PET-OMAD-S+D3(BJ) (machine-learned potential) run on CdZn7S8 in P3m1 finished: atomic volume = 19.3 Å³/atom
DFT-r2SCAN run on AlGa2In2P5 in C222 finished: atomic volume = 22.4 Å³/atom
DFT-PBE run on Mg3O4Zn in Pm-3m, (001)-plane biaxial strain: +2% finished: atomic volume = 10.0 Å³/atom
PW91 run on rock-salt scandium arsenide in Fm-3m finished: atomic volume = 20.6 Å³/atom; vs experiment: volume = 20.39 Å³/atom (diffraction)
GFN1-xTB (tight binding) run on Ge3Sn in C2/m finished: atomic volume = 26.2 Å³/atom
DFT (LDA) run on GeC in P63/mmc finished: atomic volume = 15.5 Å³/atom
PBEsol+D3(BJ) run on enargite (AsCu3S4), (001)-plane biaxial strain: +1.6% finished: atomic volume = 17.8 Å³/atom; vs experiment: unstrained AsCu3S4 (Pmn21): volume = 18.46 Å³/atom (diffraction)
PET-OMat-S (machine-learned potential) run on In2GaSbAs2 in Cm finished: atomic volume = 29.7 Å³/atom
DFT-r2SCAN run on NiRuSi2 in P2_1, ε_[010] = -1%, uniaxial finished: atomic volume = 12.0 Å³/atom
DFT-PBE run on HfO6SnSr2 in I4/m finished: atomic volume = 13.9 Å³/atom
DFT-r2SCAN run on Ag5Sn2Zr in Pmm2, (100)-plane biaxial strain: -1% finished: atomic volume = 19.4 Å³/atom
vdW-DF2 run on PtHg2 in P4/mmm, +1.5% uniaxial strain along [110] finished: atomic volume = 25.5 Å³/atom; vs experiment: unstrained PtHg2 (P4/mmm): volume = 21.33 Å³/atom (diffraction)
PET-MAD-S 1.6 (machine-learned potential) run on B11 CuTi, at 1.5 GPa finished: atomic volume = 14.0 Å³/atom; vs experiment: CuTi (P4/nmm) at ambient pressure: volume = 14.22 Å³/atom (diffraction)
BKS (force field) run on SiO2 (silica) in P6_222, ε_[1-100] = +4.5%, uniaxial finished: atomic volume = 14.0 Å³/atom; vs experiment: unstrained SiO2 (P6222): volume = 13.23 Å³/atom (diffraction)
MACE-MPA-0 (machine-learned potential) run on Li2NbO6Ta in P4/m, at 2 GPa finished: atomic volume = 11.6 Å³/atom
LAK run on rock-salt InN in Fm-3m (remark: doubtful: the cell isn't fully relaxed) finished: atomic volume = 12.9 Å³/atom; vs experiment: InN (P63mc): volume = 15.39 Å³/atom (diffraction)